First-principles data

compound & symmetry & system & expt. & method & calculated smallest direct gap [eV] \\
\hline
Ti3Pt3Ge2Si & P3m1 & +1% biaxial strain in the (0001) plane & - & GLLB-SC & 1.875 \\
VReS4 & - & sheet, at the lattice parameters of MoReS4 & - & GGA-PBE & 1.216 \\
Cd3ZnSe4 & Pm & at 8 GPa & - & r²SCAN & 1.405 \\
spinel zinc indate & - & biaxially strained by +0.5% in the (001) plane & - & HSE06@PBE & 2.614 \\
cinnabar-type mercury telluride & - & biaxially strained by +1% in the (0001) plane & unstrained HgTe (zincblende, F-43m): band gap 0.0 eV (298 K, zero-gap, direct) & GGA-PBEsol & 0.761 \\
MgO & P42/mnm & on the lattice of ZnO & unstrained MgO (Fm-3m): band gap 7.8 eV & GGA-PBEsol & 3.398 \\
Ga2SeS & - & sheet & - & PBE0@PBE & 3.680 \\
MgZn3O4 & P3m1, no. 156 & - & MgZn3O4 (alloy, P63mc): band gap 3.83 eV (film, optical absorption) & HSE06@PBE & 2.993 \\